DFT results

## Pd1 Sn6 Sr2 in P-3m1, neutral Sr vacancy defect (Vac_Sr)
r²SCAN results
change of the net moment by a vacancy: 0.00 μB

## Al2 Ba1 Ge2(103) surface in I4/mmm
r²SCAN results
work function: 3.6 eV

## Ba1 S4 Sb2 in P21/c
r2SCAN+rVV10 results
volume: 27 Å³/atom
expt.: volume 26.58 Å³/atom (diffraction)

## B3 La1 O10 Sr4 in Cm
r2SCAN+rVV10 results
magnetic moment: 0.0 μB/atom

## S1 Sb2 Te2(0001) surface in R-3m
r2SCAN+D4 results
ionization potential: 5.0 eV

## Al2 O5 Sn1 in Cmcm, Al-site Pt (Pt_Al)
r2SCAN, against HSE06's band edges results
defect's donor level, below the conduction-band bottom: 1.49 eV
defect's acceptor level, above the valence-band top: 3.61 eV
defect's deepest level, from the nearer band edge: 1.49 eV

## Ag4 Cd1 Pm1(331) surface in F-43m
r²SCAN results
surface energy: 1.1 J/m2

## Ga1 La1 Te2 in P21/m
r2SCAN+rVV10 results
formation energy: -1.3 eV/atom

## Gd2 Mo1 O6 in C2/c
r2SCAN+rVV10 results
remark: the magnetic order is undecided
largest atomic moment: 6.84 μB
magnetisation: 0.00 T
lead of parallel spins over the best other order: -2 meV per magnetic atom

## S1 Zr3(211) surface in P42/n
r²SCAN results
work function: 3.6 eV

## Ag1 In1 Mg2 Se4 in Pmn21, neutral Se vacancy defect (Vac_Se)
r²SCAN results
change of the net moment by a vacancy: 0.00 μB

## Ge1 Zr3 in P42/n, face: (1 1 0)
r²SCAN results
mean surface energy of the equilibrium shape: 1.83 J/m²
share of the equilibrium shape on its main form of face: 20 %
flatness of the equilibrium shape: 1
elongation of the equilibrium shape: 1.01
sphericity of the equilibrium shape: 0.97
formation energy of a 5 nm particle: -0.299 eV per atom